Simulation summary

Task: estimate the r2SCAN result for Hf2MoSiC4 [P3m1, trigonal] (+2.25% uniaxial deformation along [1-100], cell otherwise fixed).
Answer: mean distance to the nearest neighbour 2.012 Å, shortest distance from C to its first shell of neighbours 1.898 Å and longest distance from C to its first shell of neighbours 2.220 Å

Q: What does PBEsol give for HfNbTa2C4 [P2/m, monoclinic]?
A: The density of states within about 0.2 eV of the Fermi level is 0.325 states/eV per atom, the shear modulus (Hill average) is 223.4 GPa, the Young's modulus (Hill average) is 541.8 GPa, the Poisson's ratio (Hill average) is 0.212, the longitudinal speed of sound in a polycrystal is 6.973 km/s and the transverse speed of sound in a polycrystal is 4.214 km/s.

Task: estimate the LDA result for YInGaAlSb4 [Pm].
Answer: volume 32.1 Å³/atom

Task: estimate the r2SCAN result for ScZrTi2As2 [I4mm, tetragonal].
Answer: lowest optical phonon at the zone centre (negative if imaginary) 132.2 cm⁻¹

Task: estimate the r2SCAN result for Ba3SrHf2SeS7 [P1].
Answer: mean electronic relative permittivity 4.418 and long-wavelength refractive index (mean over directions) 2.102

Q: What does PBEsol give for BaAgSi [P63/mmc] (on the lattice of BaCuSi)?
A: The resistivity times mean free path, ρλ (along c) is 38.49 10⁻¹⁶ Ω m².

Q: What does r2SCAN give for LaCuOS [P4/nmm, tetragonal] (under 5 GPa pressure)?
A: The lattice constant a is 3.930 Å, the lattice constant c is 8.323 Å, the density is 6.471 g/cm³, the mean distance to the nearest neighbour is 2.356 Å and the mean distance from the La site to its 4 nearest neighbours is 2.338 Å.
Experiment gives LaCuOS (ZrCuSiAs type, P4/nmm) at ambient pressure a = 3.993, c = 8.553 Å. Experiment gives LaCuOS (P4/nmm) at ambient pressure a density of 6.14 g/cm³ (measured density).

Task: estimate the BLYP result for Mn3ZnC [Pm-3m, cubic].
Answer: density of states within about 0.2 eV of the Fermi level 0.614 states/eV per atom, spin polarisation near the Fermi level -63.07 % and largest spin moment on one atom 2.453 μB
Measurements on it find an ordered moment of 1.3 μB (powder, for Mn, 295 K, neutron diffraction).